[LDA] Ru3Ta2Ti (P4/mmm, #123) (remark: doubtful: it includes the strain energy of another functional's geometry): E_f = -0.41 eV per atom
[r2SCAN] Li2S (Pnma, #62), (100) biaxial strain, ε = -1%: total energy per atom referenced to zero strain = 0.938 meV per atom, mean in-plane stress σ∥ (positive = tensile) = -1.074 GPa
[TM] GaAlBAs3 (P3m1): E_f = -0.05 eV per atom
[HSE06] AgBa2P (R-3m, #166): E_f = -0.75 eV per atom
[TASK] hcp Co (P63/mmc, #194): magnetic moment per atom = 1.76 μB per atom; vs lab value: saturation moment per atom = 1.7 μB (bulk)
[LDA] AlBGa2N4 (P-42m, #111): mh* (harmonic average over directions) = 0.623 m0, Hill shear modulus = 141.4 GPa, Young's modulus E in the Hill approximation = 356.4 GPa, elastic constant C11 = 377.4 GPa, elastic constant C12 = 180.3 GPa, elastic constant C13 = 189.0 GPa
[r²SCAN+D3(BJ)] BiSb3Se4Te2 (Pm, #6): mh* (harmonic average over directions) = 0.320 m0
[r2SCAN] Sr2FeO2F2 (I4/mmm), -3.6% uniaxial strain along [110], other dimensions held: lowest q = 0 optical phonon frequency ν_opt (minus sign if imaginary) = 125.5 cm-1
[GFN1-xTB (tight binding)] ordered Ge0.125Si0.875C (F-43m, #216): elastic constant C44 = 171.6 GPa, Poisson's ratio (Voigt–Reuss–Hill average) = 0.226, Vickers hardness (empirical model) = 20.18 GPa, aggregate compressional wave velocity VP = 10.65 km s⁻¹, polycrystalline transverse sound velocity = 6.336 km s⁻¹, Debye temperature from elastic constants = 928.4 K
[PBEsol] LiPt2Ru (P4/mmm, #123): lowest q = 0 optical phonon frequency ν_opt (minus sign if imaginary) = 93.83 cm-1, ab-plane electron-phonon resistivity at 300 K = 9.655 uOhm cm, ρc (phonon-limited, 300 K) = 28.89 uOhm cm, electron-phonon coupling constant λ = 0.393, electronic mean free path ℓ at 300 K = 6.286 nm
[HSE06] AgEuFS (P4/nmm, #129): maximum site-projected spin moment = 6.866 μ_B
[HISS] MoVB4 (Immm): computed band gap Eg = 0.00 eV
[HSE12s] LaNiRuGe2 (I-4m2): elastic constant C33 = 157.8 GPa, elastic constant C44 = 90.78 GPa, Poisson's ratio (Voigt–Reuss–Hill average) = 0.237, aggregate compressional wave velocity VP = 5.268 km s⁻¹, polycrystalline transverse sound velocity = 3.094 km s⁻¹, Debye temperature from elastic constants = 390.7 K
[HSE06] Hf2S (P63/mmc), -1.5% biaxial strain in the (0001) plane: total energy per atom referenced to zero strain = 7.156 meV per atom, mean in-plane stress σ∥ (positive = tensile) = -4.048 GPa
[PET-MAD-S 1.6+D3(BJ) (machine-learned potential)] α-PbO2-type GeO2 (Pbcn, #60), (001) biaxial strain, ε∥ = +1.5%, ε⊥ = 0: total energy per atom referenced to zero strain = 7.034 meV per atom, mean in-plane stress σ∥ (positive = tensile) = 7.958 GPa
[AM05+SOC] AlN3PSb3 (P3m1, #156): electronic DOS in a window of about ±0.2 eV centered on the Fermi energy = 0.130 states/eV per atom
[BEEF-vdW] Co3Ag2Ni (C2/m): magnetic moment per atom = 0.93 μB per atom
[r2SCAN] InB3Sb4 (P-4m2): density ρ = 6.072 g/cc, average distance from each atom to its closest neighbor = 2.373 Å, lattice parameter along the a axis = 3.885 Å, lattice parameter c = 11.49 Å, average Sb-site bond length (first coordination sphere) = 2.322 Å
[MACE-MPA-0 (machine-learned potential)] BiGaGe2Te5 (Cm, #8): E_f = -0.14 eV per atom
[HSE06] PtSi (P4/nmm, #129): atomic volume = 14.3 Å³/atom; vs lab value: PtSi (Pnma): volume = 14.79 Å³/atom (diffraction)
[HSE06+D3(BJ)] MgSe4Tl2 (R-3m, #166) (remark: without LO-TO splitting): top zone-centre optical mode = 268 cm-1
[r²SCAN+SOC] KTlI2 (R3m), +4.5% uniaxial strain along [11-20]: total energy per atom referenced to zero strain = 2.628 meV per atom, axial stress under uniaxial loading (tensile positive) = 0.421 GPa
[HSE06+D3] ordered Hf0.5Zr0.25Ti0.25S2 (Pm, #6): density ρ = 4.685 g/cc, average distance from each atom to its closest neighbor = 2.489 Å, lattice parameter along the a axis = 6.190 Å, b-axis lattice constant = 3.577 Å, lattice parameter c = 12.21 Å, conventional unit-cell parameter β = 99.49 degrees
[Stillinger-Weber (force field)] ordered CdS0.25Se0.5Te0.25 (P-4m2, #115), under an applied pressure of 2 GPa: atomic volume = 27.4 Å³/atom